Computed values

* Lu2ScAlO6 (lutetium scandium aluminum oxide) (space group I4/m, tetragonal): DFT (PBE) (remark: doubtful: it includes the strain energy of another functional's geometry) E_form -3.18 eV per atom
* Zn4Te3S (space group Cm), P1 order with 46% unlike pairs: PW91 E_form -0.45 eV per atom
* germanium(II) sulfide (space group F-43m, cubic): rev-vdW-DF2 E_form -0.03 eV per atom; vs lab value: GeS (orthorhombic, Pnma): formation enthalpy -0.358 eV/atom
* Pb5Ge7 (lead germanide) (space group P3, trigonal): PET-OMAD-S (machine-learned potential) E_form 0.24 eV per atom
* Al2 B1 N6 Sc3 (space group C2/m, monoclinic): DFT-LDA (remark: doubtful: it includes the strain energy of another functional's geometry) E_form -1.59 eV per atom
* SnSi3O8 (space group C2/m): DFT (PBE) E_form -2.28 eV per atom
* B12 Ca1 Si1 (space group P4/mmm, tetragonal): SevenNet-l3i5 (machine-learned potential) E_form 0.02 eV per atom
* TiSi3Ge4 (space group P-43m): revTPSS E_form 0.26 eV per atom
* MgIn2GeO6 (space group P4/mmm): DFT (PBEsol) E_form -1.36 eV per atom
* Ga3AlAs4 (space group Cm), Cm order with 46% unlike pairs: PET-OMat-S (machine-learned potential) E_form -0.36 eV per atom
* ZrTaC2 (zirconium tantalum carbide) (space group Fd-3m, cubic): DFT (PBEsol) E_form -0.86 eV per atom
* platinum monogermanide (space group I-4m2, tetragonal): PET-OMAD-S (machine-learned potential) E_form -0.10 eV per atom; vs lab value: PtGe (Pnma): formation enthalpy -90.79 kJ/mol, or -0.4705 eV/atom (direct synthesis calorimetry)
* Br1 Ni1 P1 Zn1 (space group R3m, rhombohedral): rev-vdW-DF2 E_form -0.23 eV per atom
* TiPdAgSi (titanium palladium silver silicide) (space group F-43m, cubic): DFT (PBE) (remark: doubtful: it includes the strain energy of another functional's geometry) E_form -0.25 eV per atom
* B2 ZnAu (space group Pm-3m): AM05 E_form -0.23 eV per atom; vs lab value: formation enthalpy -46.1 kJ/mol, or -0.239 eV/atom (298 K)
* Ge2BiGaTe5 (space group P3m1): revPBE (remark: doubtful: it includes the strain energy of another functional's geometry) E_form -0.12 eV per atom